DFT results

Ni3Mn2Sb(PO4)6 (space group P1) by HSE -> calculated band gap 0.67 eV
UNaBrCl₄ (space group C2/m) by HSE -> calculated band gap 3.13 eV
IrCaO₃ (space group P6₃22) by HSE -> calculated band gap 0.00 eV [observed: IrCaO3 (post-perovskite, Cmcm): band gap 0.34 eV (resistivity)]
InCu₂BiSe₄ (space group I4̄2m) by HSE -> calculated band gap 1.29 eV